{"formula": "Heusler TiPd₂Sn", "sg": "Fm3̄m", "xc": "OFR2", "volume per atom [Å3/atom]": 16.3}
{"formula": "tetragonal MgRhCu₂", "sg": "P4/mmm", "xc": "HSE06", "density of states N(E) averaged over approximately E_F ± 0.4 eV [states/eV per atom]": 0.326}
{"formula": "CsAgCl2", "sg": "P4/nmm", "xc": "SevenNet-0 (machine-learned potential)", "volume per atom [Å3/atom]": 33.3, "measured": "CsAgCl2 (Cmcm): volume 29.84 Å³/atom (diffraction)"}
{"formula": "orthorhombic ordered RbAuSe₀.₂₅S₀.₇₅", "sg": "Imm2", "xc": "r²SCAN50", "calculated E_g [eV]": 5.27}
{"formula": "orthorhombic Cu₂SiS₃", "sg": "Imm2", "case": "(010) in-plane biaxial strain of -2.25%", "xc": "LDA", "calculated E_g [eV]": 0.28, "measured": "unstrained Cu2SiS3 (phase not stated): band gap 2.56 eV"}
{"formula": "hexagonal Y₃CuSi₂Al₃", "sg": "P6̄2m", "xc": "r2SCAN", "formation energy from the elements [eV/atom]": -0.69}
{"formula": "Ag4CuAu3As4", "sg": "I-42m", "xc": "r2SCAN", "wavenumber of the lowest-lying optical phonon at the Brillouin zone centre (negative if imaginary) [cm^-1]": 18.64}
{"formula": "AlB2N3", "sg": "Cm", "case": "at 8 GPa", "xc": "HSE06+BSE", "binding energy E_bind of the lowest momentum-direct exciton [eV]": 0.356, "optical gap (lowest bright exciton) [eV]": 4.202, "n(589 nm) with excitonic effects": 2.308}